DFT results

* InAl3Sb2As2 (#38): GGA-PBE average volume per atom 28.1 Å³ per atom
* Hf2SnSiO8 (#2), under biaxial strain of +0.5% in the (010) plane: GGA-PBEsol longest O–neighbour distance in the first coordination sphere 2.119 angstrom, out-of-plane strain normal to (010) -0.386 %
* TiSi2O6 (#5), -2% uniaxial strain parallel to [010]: B3LYP computed VBM–CBM gap 6.38 eV
* NbWS4, sheet: r²SCAN E_vac − EF 6.07 eV
* Ge8Si7C (#8), P = 4 GPa: DFT-LDA longest Ge–neighbour distance in the first coordination sphere 2.418 angstrom, volume change -3.974 %
* face-centered cubic gold: SevenNet-0 (machine-learned potential) VRH shear modulus G 7.97 GPa, isotropic Young's modulus in the Voigt–Reuss–Hill (VRH) scheme 23.46 GPa, single-crystal elastic constant C11 143.6 GPa, single-crystal elastic constant C12 130.4 GPa, single-crystal elastic constant C44 9.01 GPa, isotropic Poisson ratio (VRH) 0.471 [lab value: shear modulus = 28 GPa (fcc, 293 K), Young's modulus = 78 GPa (isotropic), C11 = 192.9 GPa (single crystal), C12 = 157 GPa (single crystal, 298 K, adiabatic), C44 = 41.5 GPa (single crystal), Poisson's ratio = 0.42 (fcc, as drawn)]
* MoW3Se8, sheet, biaxial strain ε∥ = +1%: LAK valence band maximum below the vacuum level 5.38 eV
* Sn2Pt3S2Se8 (#164): DFT-LDA average DOS within approximately ±0.4 eV of the Fermi level 0.221 states/eV per atom
* octalithium silicate (Li8SiO6) (#185), [11-20], [1-100] shear strain component = +3%: GGA-PBEsol mean nearest-neighbour (NN) spacing 1.833 angstrom, minimum first-shell coordination distance d_min of O 1.642 angstrom, longest O–neighbour distance in the first coordination sphere 2.035 angstrom
* famatinite-type Cu3SbSe4, [110], [001] shear strain component = +4.5%: GGA-PBEsol average DOS within approximately ±0.2 eV of the Fermi level 0.316 states/eV per atom
* tausonite (STO), -1% uniaxial strain parallel to [001]: optB88-vdW E(ε) − E(0) 1.114 meV per atom, axial stress under uniaxial loading (tensile positive) -2.958 GPa
* TaW (R-3m): GGA-PBE average DOS within approximately ±0.2 eV of the Fermi level 1.126 states/eV per atom, ⟨vF⟩ 4.773 10⁵ m/s, energy relative to the Amm2 phase 456.8 meV per atom
* cubic calcium zirconium oxide (#221), P = 3 GPa: rigid-ion Morse (force field) average volume per atom 13.8 Å³ per atom [lab value: CaZrO3 (Pm-3m) at ambient pressure: volume = 12.99 Å³/atom (diffraction)]
* Si2CGe (#156), under biaxial strain of +1.6% in the (11-20) plane: GFN1-xTB (tight binding) average DOS within approximately ±0.2 eV of the Fermi level 0.079 states/eV per atom, E(ε) − E(0) 6.375 meV per atom, mean biaxial stress (tension positive) 3.733 GPa
* YSc4In2N7 (Cm), +1.2% uniaxial strain along [010]: GGA-PBEsol average volume per atom 12.1 Å³ per atom
* Ca2AsVO6 (#87): GGA-PBEsol (remark: doubtful: the run may have ended in a false, metastable or unconverged electronic or spin state) average DOS within approximately ±0.2 eV of the Fermi level 0.456 states/eV per atom, spin polarisation of the electronic states near the Fermi level 87.24 %, largest on-site spin moment 1.637 μ_B